Computed values

## rhombohedral Li$_{7}$Mg$_{4}$N$_{5}$ (R$\bar{3}$m, No. 166)
HSE06 results
calculated least direct gap: 0.78 eV

## ZnIn2Se4 (Amm2)
HSE06 results
calculated least direct gap: 1.02 eV
experiment: ZnIn2Se4 (alloy, I-42m): smallest direct gap = 1.82 eV